DFT results

[DFT-PBEsol] CsRbPdS₂ in Imm2, neutral rubidium interstitial, cell size N_atoms = 35: calculated largest gap near E_F = 1.042 eV, calculated energy of the lowest unoccupied state relative to the highest occupied state = 0.000 eV
[DFT-HSE06] ZnTiNb2O8 in P2, neutral Ti interstitial, 24-atom cell: calculated largest gap near E_F = 2.861 eV, calculated energy of the lowest unoccupied state relative to the highest occupied state = 0.000 eV, total magnetic moment per cell = 2 Bohr magnetons, largest on-site spin moment = 0.733 Bohr magnetons
[r²SCAN0] zinc metasilicate ilmenite, ruthenium dopant on a silicon site, 1 in every 8 substituted (remark: doubtful): calculated largest gap near E_F = 3.575 eV
[DFT-r2SCAN] Be₂Si₂PAs₃ in C2: calculated largest gap near E_F = 1.256 eV, calculated energy of the lowest unoccupied state relative to the highest occupied state = 1.256 eV
[DFT-r2SCAN] CaMnP₂O₇ (calcium manganese pyrophosphate) in P1̄, fluorine dopant on an oxygen site (site 7 of 7), 1 in every 28 substituted: calculated largest gap near E_F = 1.951 eV, calculated energy of the lowest unoccupied state relative to the highest occupied state = 0.730 eV
[PBE0-1/3+SOC] SnGeTe2 in Cm, neutral Sn-on-Ge antisite (site 3 of 4), 48-atom cell (remark: doubtful: the k-mesh, or the interpolation on it, may be too coarse): calculated largest gap near E_F = 1.259 eV, calculated energy of the lowest unoccupied state relative to the highest occupied state = 1.259 eV
[DFT-PBEsol] Ba2UZnO6 in Fm-3m, Sr substituting for Ba, 1 in 8: calculated largest gap near E_F = 1.721 eV, calculated energy of the lowest unoccupied state relative to the highest occupied state = 1.721 eV
[r²SCAN+rVV10] Na₂ScCrSe₄ in P2/m: calculated largest gap near E_F = 0.881 eV, calculated energy of the lowest unoccupied state relative to the highest occupied state = 0.881 eV
[DSH] Na₂TiTeO₆ in R3: calculated largest gap near E_F = 6.145 eV, calculated energy of the lowest unoccupied state relative to the highest occupied state = 6.145 eV
[DFT-HSE06] Sc5In3N8 in P4mm: calculated largest gap near E_F = 1.187 eV, calculated energy of the lowest unoccupied state relative to the highest occupied state = 1.187 eV
[r²SCAN+rVV10] MnGaAlO₄ in Cmcm, neutral aluminum-on-gallium antisite defect, cell size N_atoms = 28 (remark: not the ground state): calculated largest gap near E_F = 1.094 eV, calculated energy of the lowest unoccupied state relative to the highest occupied state = 1.094 eV
[HISS] MgScZrIr in F4̄3m, zinc dopant on a magnesium site, 1 in every 8 substituted: calculated largest gap near E_F = 0.384 eV, calculated energy of the lowest unoccupied state relative to the highest occupied state = 0.384 eV
[B3PW91] BaLaCuS2Se in Cmcm: calculated largest gap near E_F = 2.747 eV, calculated energy of the lowest unoccupied state relative to the highest occupied state = 2.747 eV
[mTASK] AgCu₂PSe₄ in I4̄2m, manganese dopant on a copper site, 1 in every 8 substituted (remark: doubtful: the moment doesn't fit the electron count, so bands are partly filled on this k-mesh): calculated largest gap near E_F = 0.811 eV, calculated energy of the lowest unoccupied state relative to the highest occupied state = 0.000 eV
[DFT-HSE06] BaScCuTe₃ in Cmcm, neutral scandium interstitial, cell size N_atoms = 36 (remark: doubtful: the moment doesn't fit the electron count, so bands are partly filled on this k-mesh): calculated largest gap near E_F = 0.276 eV, calculated energy of the lowest unoccupied state relative to the highest occupied state = 0.000 eV, total magnetic moment per cell = 2 Bohr magnetons, largest on-site spin moment = 0.621 Bohr magnetons
[DFT-r2SCAN] RbFeO₆I in P312: calculated largest gap near E_F = 0.934 eV, calculated energy of the lowest unoccupied state relative to the highest occupied state = 0.934 eV
[HSE06+D3(BJ)] CaThBr₆ in Pmma, cerium dopant on a thorium site, 25% Ce doping: calculated largest gap near E_F = 1.137 eV, calculated energy of the lowest unoccupied state relative to the highest occupied state = 1.137 eV
[DFT-HSE06] Sc₃GaO₆ in R3̄: calculated largest gap near E_F = 6.270 eV, calculated energy of the lowest unoccupied state relative to the highest occupied state = 6.270 eV
[DFT-HSE06] CsK2CoO2 in I4/mmm: calculated largest gap near E_F = 2.533 eV, calculated energy of the lowest unoccupied state relative to the highest occupied state = 2.533 eV, largest on-site spin moment = 1.921 Bohr magnetons
[DFT-r2SCAN] Cd₂Zn₅Te₇ in R3m, neutral tellurium vacancy (site 2 of 7), cell size N_atoms = 42: calculated largest gap near E_F = 1.364 eV, calculated energy of the lowest unoccupied state relative to the highest occupied state = 1.364 eV
[DD-r²SCANH] Ga₄Al₃P₂As₅ in Cm, neutral arsenic-on-gallium antisite defect (site 4 of 4), cell size N_atoms = 42: calculated largest gap near E_F = 1.136 eV, calculated energy of the lowest unoccupied state relative to the highest occupied state = 1.136 eV
[DFT-HSE06] SrCaHf₂O₆ in Imm2, zirconium dopant on a hafnium site, 1 in every 6 substituted: calculated largest gap near E_F = 5.623 eV, calculated energy of the lowest unoccupied state relative to the highest occupied state = 5.623 eV
[DFT-HSE06] In₃GaSe₃S, neutral sulfur-on-indium antisite defect (next to 1 Ga and 3 Se) in a sheet, cell size N_atoms = 32: calculated largest gap near E_F = 1.091 eV, calculated energy of the lowest unoccupied state relative to the highest occupied state = 1.091 eV, total magnetic moment per cell = 1 Bohr magnetons, largest on-site spin moment = 0.529 Bohr magnetons
[mBEEF] K₂AgSb in Cmcm, cadmium dopant on a silver site, 1 in every 8 substituted (remark: doubtful: the moment doesn't fit the electron count, so bands are partly filled on this k-mesh): calculated largest gap near E_F = 1.195 eV, calculated energy of the lowest unoccupied state relative to the highest occupied state = 0.000 eV
[DFT (LDA)] chalcopyrite copper aluminum diselenide, arsenic dopant on a copper site, 25% As doping: calculated largest gap near E_F = 0.414 eV, calculated energy of the lowest unoccupied state relative to the highest occupied state = 0.414 eV [measured: undoped CuAlSe2 (I-42d): band gap 2.61 eV (diffuse reflectance)]
[DFT-HSE06] CsRbC₂ in Pnma: calculated largest gap near E_F = 4.658 eV, calculated energy of the lowest unoccupied state relative to the highest occupied state = 4.658 eV
[HSE06+D3(BJ)] PdPS in Pbcn, Se substituting for S, 1 in 16 (remark: doubtful: the cell isn't fully relaxed): calculated largest gap near E_F = 1.702 eV, calculated energy of the lowest unoccupied state relative to the highest occupied state = 1.702 eV [measured: undoped PdPS (Pbcn): band gap 1.4 eV (single crystal, 300 to 450 K, thermal gap, twice the activation energy, resistivity vs temperature)]
[DFT-HSE06] In₃Ga₂Al₂As₇ in P1, neutral gallium vacancy (site 1 of 2), cell size N_atoms = 28: calculated largest gap near E_F = 0.999 eV, calculated energy of the lowest unoccupied state relative to the highest occupied state = 0.000 eV
[DD-r²SCANH] Ni2InTaO6 in R3, S substituting for O (site 1 of 2), 1 in 24: calculated largest gap near E_F = 3.769 eV, calculated energy of the lowest unoccupied state relative to the highest occupied state = 3.769 eV, total magnetic moment per cell = 0.000 Bohr magnetons, largest on-site spin moment = 1.731 Bohr magnetons
[DFT-r2SCAN] RuGaF₆ in R3̄, neutral interstitial copper, cell size N_atoms = 32: calculated largest gap near E_F = 1.231 eV, calculated energy of the lowest unoccupied state relative to the highest occupied state = 0.000 eV
[WC] Bi₂SSe₂, neutral selenium vacancy (6-fold site) in a sheet, cell size N_atoms = 35: calculated largest gap near E_F = 0.638 eV, calculated energy of the lowest unoccupied state relative to the highest occupied state = 0.638 eV
[DFT-HSE06] KYSiS4 in P21, Ga substituting for Si, 1 in 4: calculated largest gap near E_F = 3.405 eV, calculated energy of the lowest unoccupied state relative to the highest occupied state = 0.000 eV